First-principles data

Na2Au4CdS4 [Ibam]
functional: PBE
calculated energy gap: 1.49 eV

Cd₂MgS₂Se [P3m1, trigonal]
functional: HSE06
calculated energy gap: 1.99 eV

CuFe2Co2Ni7 [P-4m2]
functional: LDA
calculated energy gap: 0.00 eV

Na₄SnO₄ [P-1, triclinic]
functional: PBE
calculated energy gap: 2.20 eV

alpha-Ge, at 1.5 GPa
functional: PBEsol0
calculated energy gap: 1.47 eV

Na₆CdBr₈ [Fm-3m, cubic]
functional: PBEsol
calculated energy gap: 3.34 eV

In₂Ga₂SSe₃ [P3m1, trigonal]
functional: HSE06@PBE
calculated energy gap: 1.22 eV

LuN [Fm-3m, cubic], +0.8% biaxial strain in the (001) plane
functional: PBEsol
remark: doubtful: the gap is so narrow that the bands may be crossed or inverted
calculated energy gap: 0.03 eV
measured: unstrained LuN (rock-salt, Fm-3m): band gap = 1.55 eV

HfGeO₄ [Cmmm, orthorhombic]
functional: GW (G0W0 from PBE)
calculated energy gap: 3.13 eV

Zr₂GeSiO₈ [I-4, tetragonal], +3% biaxial strain in the (110) plane, other dimensions held
functional: HSE06@PBE
calculated energy gap: 5.63 eV

Li₂BiH₅ [I4/m, tetragonal]
functional: LDA
calculated energy gap: 0.00 eV

Zr2Ti2CrN5 [Immm], +4.5% uniaxial strain along [100]
functional: WC
calculated energy gap: 0.00 eV

GaAlO₃ [R3c, rhombohedral]
functional: HSE06@PBE
calculated energy gap: 5.31 eV
measured: GaAlO3 (alloy, R-3c): band gap = 6.45 eV (film, XPS energy-loss onset)

GeBi₂Te₄, freestanding sheet
functional: PBE0@PBE
calculated energy gap: 1.88 eV

beta-ZrMo₂O₈, +3% biaxial strain in the (010) plane, other dimensions held
functional: HSE06@PBE
calculated energy gap: 4.50 eV

rhombohedral BaTiO₃ [R3m, rhombohedral]
functional: GW (G0W0 from LDA)
calculated energy gap: 4.34 eV
measured: BaTiO3 (perovskite): band gap = 3.2 eV (approximate, undoped)